Calculated properties

HSE12s+SOC run on Ni₅GeAs₂, (001)-oriented slab, slab thickness of about 11 Å, surface indexed in the ordered cell finished: workfunction = 5.29 eV
PBEsol+SOC run on In₂Ti₃, (101̄1)-oriented slab, film thickness ~8 Å, {411}-oriented with respect to the parent cubic axes finished: workfunction = 4.18 eV
HISS run on Ga₃AuRh [C2/m], (110) face, 13.1 Å slab finished: workfunction = 4.66 eV
r²SCAN+D3(BJ)-ATM run on Mo₂STe₃, point defect Bi_Te (site 2 of 3) in a sheet, on 1 of 18 sublattice sites (remark: doubtful) finished: workfunction = 5.25 eV
DFT-HSE06 run on AlNiCoNb [F4̄3m], (110) face, 8.3 Å slab (remark: doubtful) finished: workfunction = 4.54 eV
rMS-RPBEl run on SrCa2Al [P4mm], (110) surface, 5.4 Å film finished: workfunction = 2.56 eV
DFT-HSE06 run on rocksalt indium monoselenide [Fm3̄m], (001) face, 11.6 Å slab (remark: doubtful) finished: workfunction = 4.25 eV [measured: InSe (R3m): work function 4.5 eV ((001) face, XPS secondary-electron cutoff)]
HSEsol run on CrCoAs₂ [Pmn2₁], (100) face, 3.5 Å slab finished: workfunction = 4.95 eV
DFT-PBEsol run on MnPSe₄ [C2/m], isolated sheet, layer count 1 finished: workfunction = 5.26 eV
DFT-PBEsol run on Ga₃Co₄V [I4/mmm], (100) face, 10.0 Å slab finished: workfunction = 4.86 eV
DFT-r2SCAN run on AgSrBa₂ [R3m], (112̄0) face, 9.0 Å slab finished: workfunction = 2.42 eV
DFT-r2SCAN run on Ca4Pt2Pd [R-3m], (0001) surface, 7.9 Å film finished: workfunction = 2.44 eV
DFT-PBEsol run on Co₂Si₃, (0001)-oriented slab, film thickness ~9 Å finished: workfunction = 4.68 eV
DFT-HSE06 run on V₅Ti [C2/m], (110) face, 3.6 Å slab finished: workfunction = 3.97 eV
r²SCAN+SOC run on InScLa [P4/nmm], (001) face, 7.8 Å slab finished: workfunction = 2.50 eV
DFT-PBEsol run on NiCoRu₂Ge₄ [Cm], (010) face, 7.5 Å slab finished: workfunction = 4.75 eV